monoclinic ZrSiO4 (space group No. 3); rigid-ion Morse (force field); average volume per atom: 17.0 Å³ per atom; vs observed: ZrSiO4 (I41/amd): volume 10.93 Å³/atom (diffraction)
monoclinic AlInB4N6 (space group No. 8); PET-MAD-S 1.6 (machine-learned potential); average volume per atom: 9.8 Å³ per atom
Li2Al2SeS3 (space group Pm); DFT-PBE; average volume per atom: 21.3 Å³ per atom
monoclinic MoReS4 (space group No. 12); PBE+D3(BJ); average volume per atom: 17.0 Å³ per atom